Simulation summary

| Compound | Space group | System | observed | Functional | Calculated largest E_g near the Fermi energy [eV] | Calculated highest occupied to lowest unoccupied eigenvalue gap [eV] |
|---|---|---|---|---|---|---|
| Zn3S2Te | Imm2, No. 44 | Te_S^{×} center, calculated in a cell of 30 atoms | - | GW (G0W0@HSE06) | 2.696 | 2.696 |
| Li2HfTeO6 | R3, No. 146 | V_O^{×} center (4-fold site), calculated in a cell of 70 atoms | undoped Li2HfTeO6 (R3): band gap 3.98 eV (powder) | DSH | 4.941 | 4.941 |